DFT results

Ag2GeSiS4 (Pmn21), (110) surface, 10.3 Å film; LAK; ionization energy 5.78 eV
rhombohedral PbRu2ZrO6 (R3, #146), neutral Pb vacancy, 40-atom host supercell; r²SCAN; average displacement of first-nearest-neighbor atoms away from the defect site -0.071 Å; largest displacement of a host atom 0.113 Å
trigonal PdNiIn3(11-20) (P-3m1, #164), film 8.9 angstroms in thickness; GGA-PBEsol; WF 4.42 eV
BaY2NiO5 (Immm), (100) surface, 3.7 Å film; MACE-MPA-0 (machine-learned potential) (remark: not the ground state); surface formation energy 0.99 J m-2
CsRbLa2O4 (P-6m2); DD-r2SCANH; computed largest spacing between adjacent energy levels near the Fermi level 5.617 eV; computed energy gap between occupied and unoccupied states 5.617 eV
In3GaAl2N6 (C2); r²SCAN; unit-cell parameter a 10.41 Å; b-axis lattice constant 4.692 Å; c-axis lattice parameter 6.680 Å
monoclinic C4N2H12Br (P2_1/c, #14); r²SCAN; volume 9.2 Å³ per atom; vs experiment: volume 9.16 Å³/atom (100 K, diffraction)
tetragonal HfCo4Ge6(001) (I-42m, #121), film 8.5 angstroms in thickness; HSE; density of states N(E) averaged over approximately EF ± 0.2 eV 0.363 states/eV per atom